DFT results

crystal, space group, system, method, result, measured
Fe3Ni3C2, "C2, #5", -4.5% strain applied along the [001] axis, revPBE, N(E) within ~0.2 eV of E_F 0.795 states/eV per atom; spin polarization P close to the Fermi level -30.78 %; maximum site-projected spin moment 1.943 μB, -
MoSeTe, "P63mc, #186", -1.6% equibiaxial strain in (0001), PBE+D3(BJ), relative change in the (0001) interplanar spacing 0.701 %, -
ordered Mg0.5Zn0.5O, "Pmn21, #31", -, SevenNet-l3i5 (machine-learned potential), V/N 12.3 A^3/atom, -
Cs2SrZnBr6, "I4/m, #87", -, PET-OMat-S+D3(BJ) (machine-learned potential), G_H 7.56 GPa; Young's modulus (Voigt–Reuss–Hill average) 20.47 GPa; elastic tensor component C11 32.68 GPa; elastic tensor component C12 14.77 GPa; elastic tensor component C13 20.81 GPa; elastic tensor component C33 35.68 GPa, -
ordered Ge0.25Si0.75O2, "C2, #5", -1% equibiaxial strain in (001), DFT-r2SCAN, a-axis length 6.997 angstrom; b 6.989 angstrom; lattice parameter c 6.923 angstrom; theoretical density 2.795 g/cc; avg. NN distance r_NN 1.626 angstrom; minimum first-shell coordination distance d_min of Ge 1.738 angstrom, -
CaNiSi2O6 clinopyroxene, -, -, DFT-PBE, minimum first-shell coordination distance d_min of Si 1.608 angstrom; longest Si bond length in the first coordination shell 1.698 angstrom, -
rock-salt TiC, Fm-3m, -, DFT-PBE, formation energy per atom -0.90 eV per atom, formation enthalpy = -0.9561 eV/atom (298 K)
Ba2LaRuO6, "R-3, #148", under 5 GPa pressure, HSE06@PBE, maximum site-projected spin moment 1.997 μB, "Ba2LaRuO6 (P-1) at ambient pressure: ordered moment = 1.96 μB (powder, for Ru, neutron diffraction)"
Sm2Co12Ni9B6, Fm-3m, -, DFT-PBE, V/N 10.6 A^3/atom, -
Mg2Sn3S4Se, Imm2, -, DFT-PBEsol, V/N 22.0 A^3/atom, -
Hf2ZrSe4Te2, P3m1, +1% biaxial strain in the (0001) plane, r2SCAN+D3(BJ), calculated band-gap energy 0.00 eV, -
BaMn2Zn3, "Cmcm, #63", -, DFT-PBE, a-axis length 10.92 angstrom; b 8.507 angstrom; lattice parameter c 5.309 angstrom, -